Simulation summary

At the GGA-PBE level, kyawthuite (BiSbO4) [C2/c] shows a cell volume per atom of 13.9 Å^3/atom. In experiments on it, the volume is 12.86 Å³/atom (293 K, diffraction). At the r²SCAN level, KZn4(BO3)3 [P2/c] shows a cell volume per atom of 12.7 Å^3/atom. Experiment gives KZn4(BO3)3 (P2/c) a volume of 12.70 Å³/atom (diffraction). At the PBE+D3 level, Cs2SnP2Se6 [P21/c] shows a cell volume per atom of 32.5 Å^3/atom. As measured, it has a volume of 32.97 Å³/atom (293 K, diffraction). According to B3LYP, Ag7PbP3S12 [P21/c] (remark: it relaxed far from the starting structure) has a cell volume per atom of 24.9 Å^3/atom. Measurements on Ag7PbP3S12 (P21/c) find a volume of 21.37 Å³/atom (293 K, diffraction). At the optB88-vdW level, Al [Fm-3m] shows a cell volume per atom of 16.7 Å^3/atom. Measurements on it find a volume of 16.60 Å³/atom (diffraction). At the GGA-PBEsol level, Na2Ti6O13 [C2/m] shows a cell volume per atom of 12.1 Å^3/atom. In the lab, Na2Ti6O13 (C2/m) shows a volume of 12.20 Å³/atom (diffraction). According to BEEF-vdW, SrGe2 [P-3m1] has a cell volume per atom of 26.5 Å^3/atom. Measurements on it find a volume of 25.11 Å³/atom (diffraction). According to LDA, ThOS [P4/nmm] has a cell volume per atom of 17.0 Å^3/atom. Experiment gives it a volume of 17.62 Å³/atom (100 K, diffraction). At the LDA level, La5Ge3 [P63/mcm] shows a cell volume per atom of 28.2 Å^3/atom. According to HSE06+D3, Cs2MgSn3Se8 [P212121] has a cell volume per atom of 31.6 Å^3/atom. In the lab, Cs2MgSn3Se8 (P212121) shows a volume of 33.29 Å³/atom (293 K, diffraction). At the MS2 level, L21 Pd2ZrSn shows a cell volume per atom of 17.8 Å^3/atom. At the r²SCAN+rVV10 level, Ba3MgTa2O9 [P-3m1] shows a cell volume per atom of 13.6 Å^3/atom. In the lab, it shows a volume of 13.65 Å³/atom (diffraction).